LDA run on tetragonal Co3Al2 (P4/mmm), +0.5% biaxial strain in the (001) plane finished: magnetic moment per atom = 0.4 μB/atom
MS1 run on Mg2Mn2S3Te (Cm), spins parallel finished: magnetic moment per atom = 1.2 μB/atom
HSE06 run on cubic SrCu3Ge4O12 (Im-3), +1% biaxial strain in the (001) plane finished: magnetic moment per atom = 0.1 μB/atom
v2-sregTM run on TaW6Co (P4/mmm) finished: magnetic moment per atom = 0.2 μB/atom
r2SCANh run on ilmenite-type NiTiO3, +2% uniaxial strain along [0001] finished: magnetic moment per atom = 0.4 μB/atom [observed: unstrained NiTiO3 (R-3): saturation moment per atom = 0.446 μB (in a saturating field, 1.5 K, pulsed-field magnetisation)]
SCAN run on tetragonal Mo2Ag2NiAl3 (P4mm) finished: magnetic moment per atom = 0.2 μB/atom
r2SCAN+rVV10 run on trigonal Pt2PdCo3 (P3m1) finished: magnetic moment per atom = 1.1 μB/atom
HSE06 run on L12 FePd3, at 7.5 GPa finished: magnetic moment per atom = 1.1 μB/atom [observed: FePd3 (Cu3Au type, Pm-3m) at ambient pressure: saturation moment per atom = 1.06 μB (300 K)]
PBEsol run on cubic CoRu2Sb (Fm-3m), +2% biaxial strain in the (111) plane finished: magnetic moment per atom = 0.7 μB/atom
PBEsol run on monoclinic Fe2V2O7 (C2/c) finished: magnetic moment per atom = 0.7 μB/atom
HSE06 run on monoclinic VPtSe4 (C2/m) finished: magnetic moment per atom = 0.2 μB/atom
r2SCAN run on tetragonal Co4Al3Si (P4/mmm), at 10 GPa finished: magnetic moment per atom = 0.2 μB/atom